Computed values

Formula & Space group & System & Method & Remark & Result & expt. \\
\hline
Na2AlBC2 & P-6m2 & at 4 GPa & PET-MAD-S 1.6 (machine-learned potential) & - & lowest ω$_{opt}$(Γ) (< 0 if imaginary) 120.5 cm⁻¹ & - \\
Ga2AlSb3 & Imm2 & +3% uniaxial strain along [100] & vdW-DF-cx & - & lowest ω$_{opt}$(Γ) (< 0 if imaginary) 52.27 cm⁻¹ & - \\
L12 CuNi$_{3}$ & - & - & PBEsol & - & lowest ω$_{opt}$(Γ) (< 0 if imaginary) 206.4 cm⁻¹ & - \\
BaB6 & Pm-3m & -3.6% biaxial strain in the (110) plane, other dimensions held & PET-OMAD-S+D3(BJ) (machine-learned potential) & - & lowest ω$_{opt}$(Γ) (< 0 if imaginary) 228.0 cm⁻¹ & - \\
CdI2-type HfS$_{2}$ & - & -2% uniaxial strain along [1-100] & PBE+D3(BJ) & - & lowest ω$_{opt}$(Γ) (< 0 if imaginary) 151.1 cm⁻¹; average high-frequency dielectric constant 9.338; mean long-wavelength refractive index 3.056 & unstrained HfS2 (P-3m1): electronic permittivity = 6.2 (in the basal plane), refractive index = 2.49 \\
InBAsSb & P3m1 & - & PBE+D3 & - & lowest ω$_{opt}$(Γ) (< 0 if imaginary) 39.00 cm⁻¹ & - \\
L12 TiCo3 & Pm-3m & - & EAM (force field) & - & lowest ω$_{opt}$(Γ) (< 0 if imaginary) 175.6 cm⁻¹ & - \\
rhombohedral GeVN$_{2}$ & R$\bar{3}$m, rhombohedral & - & PET-OMat-S (machine-learned potential) & - & lowest ω$_{opt}$(Γ) (< 0 if imaginary) -88.66 cm⁻¹ & - \\
tetragonal ordered LiCl$_{0.8}$Br$_{0.2}$ & I4/mmm, tetragonal & at 16 GPa & r2SCAN+rVV10 & - & lowest ω$_{opt}$(Γ) (< 0 if imaginary) 84.46 cm⁻¹ & - \\
orthorhombic GaAl$_{2}$N$_{3}$ & Cmc2$_{1}$, orthorhombic & on the lattice of InAl2N3 & PBE & - & lowest ω$_{opt}$(Γ) (< 0 if imaginary) 171.0 cm⁻¹; average high-frequency dielectric constant 5.301; mean long-wavelength refractive index 2.302 & GaAl2N3 (alloy, P63mc): refractive index = 2.211 (film, along c, prism coupling at 632.8 nm) \\
L12 Pt$_{3}$In & - & - & PBE & - & lowest ω$_{opt}$(Γ) (< 0 if imaginary) 93.91 cm⁻¹ & - \\
TaSbSe5 & Cmcm & - & SevenNet-l3i5 (machine-learned potential) & - & lowest ω$_{opt}$(Γ) (< 0 if imaginary) -87.50 cm⁻¹ & - \\
B1 ZnO & - & +0.5% biaxial strain in the (001) plane & PBEsol & - & lowest ω$_{opt}$(Γ) (< 0 if imaginary) 217.9 cm⁻¹ & - \\
orthorhombic GeSi$_{2}$N$_{4}$ & Imma, orthorhombic & +0.8% biaxial strain in the (001) plane & PBE & - & lowest ω$_{opt}$(Γ) (< 0 if imaginary) 170.4 cm⁻¹ & - \\
trigonal YScAlN$_{3}$ & P3m1, trigonal & +2.4% uniaxial strain along [1-100] & LDA & - & lowest ω$_{opt}$(Γ) (< 0 if imaginary) 143.0 cm⁻¹ & - \\
rhombohedral GeBi$_{2}$Te$_{4}$ & R$\bar{3}$m, rhombohedral & -3% biaxial strain in the (0001) plane & GFN1-xTB (tight binding) & - & lowest ω$_{opt}$(Γ) (< 0 if imaginary) -138.0 cm⁻¹ & - \\
fluorite-type Al2Cu & Fm-3m & at 20 GPa & PBEsol & - & lowest ω$_{opt}$(Γ) (< 0 if imaginary) 337.8 cm⁻¹ & - \\
trigonal ordered Cd$_{0.5}$Zn$_{0.5}$Se & P3m1, trigonal & at 6 GPa & PBE+D3(BJ) & - & lowest ω$_{opt}$(Γ) (< 0 if imaginary) 21.35 cm⁻¹ & - \\
hexagonal-diamond Ge & - & +1% uniaxial strain along [11-20] & rev-vdW-DF2 & - & lowest ω$_{opt}$(Γ) (< 0 if imaginary) 47.27 cm⁻¹ & - \\
trigonal ordered GaP$_{0.5}$As$_{0.5}$ & P3m1, trigonal & on the lattice of In2PAs & SevenNet-0 (machine-learned potential) & - & lowest ω$_{opt}$(Γ) (< 0 if imaginary) 52.74 cm⁻¹ & - \\
Bi2 S1 Se1 Te1 & - & ultrathin sheet & r²SCAN & - & lowest ω$_{opt}$(Γ) (< 0 if imaginary) 39.96 cm⁻¹ & - \\
delafossite LuAgO$_{2}$ & R$\bar{3}$m, rhombohedral & +1.5% uniaxial strain along [11-20], other dimensions held & PET-OMat-S (machine-learned potential) & - & lowest ω$_{opt}$(Γ) (< 0 if imaginary) 74.84 cm⁻¹ & - \\
cubic TiSiO$_{4}$ & F$\bar{4}$3m, cubic & - & PBEsol & - & lowest ω$_{opt}$(Γ) (< 0 if imaginary) 17.06 cm⁻¹; average high-frequency dielectric constant 2.597; mean long-wavelength refractive index 1.612; refractive index difference n$_{e}$ − n$_{o}$ 0.000 & - \\
orthorhombic CaPbZr$_{2}$O$_{6}$ & Pmm2, orthorhombic & - & MACE-MPA-0 (machine-learned potential) & - & lowest ω$_{opt}$(Γ) (< 0 if imaginary) 35.68 cm⁻¹ & - \\
CuPbAs & P42/mmc & - & SevenNet-0 (machine-learned potential) & - & lowest ω$_{opt}$(Γ) (< 0 if imaginary) -84.06 cm⁻¹ & - \\
hexagonal WMoS$_{2}$Se$_{2}$ & P$\bar{6}$m2, hexagonal & -1.5% biaxial strain in the (0001) plane & PBE+D3(BJ) & - & lowest ω$_{opt}$(Γ) (< 0 if imaginary) 34.03 cm⁻¹ & - \\
tetragonal CaCdSn$_{2}$ & P4/mmm, tetragonal & +2.4% biaxial strain in the (001) plane, other dimensions held & PBE & - & lowest ω$_{opt}$(Γ) (< 0 if imaginary) 30.78 cm⁻¹ & - \\
hexagonal ZnS & - & - & optB88-vdW & - & lowest ω$_{opt}$(Γ) (< 0 if imaginary) 65.99 cm⁻¹ & - \\
tetragonal ordered Cd$_{0.5}$Hg$_{0.5}$S & P4/mmm, tetragonal & - & PBE & - & lowest ω$_{opt}$(Γ) (< 0 if imaginary) 47.90 cm⁻¹ & - \\
rhombohedral Ni$_{4}$P$_{3}$S$_{5}$ & R3, rhombohedral & - & MACE-MPA-0 (machine-learned potential) & - & lowest ω$_{opt}$(Γ) (< 0 if imaginary) 130.7 cm⁻¹ & - \\
ordered GeS$_{0.5}$Se$_{0.5}$ & - & ultrathin sheet, -1% biaxial strain in its plane & r²SCAN & doubtful: it relaxed to a cell whose proportions differ from the given one's by over 8% & lowest ω$_{opt}$(Γ) (< 0 if imaginary) 44.95 cm⁻¹ & - \\
cubic WS$_{3}$ & Pm$\bar{3}$m, cubic & -2.4% biaxial strain in the (111) plane & PET-OMAD-S (machine-learned potential) & - & lowest ω$_{opt}$(Γ) (< 0 if imaginary) 51.01 cm⁻¹ & - \\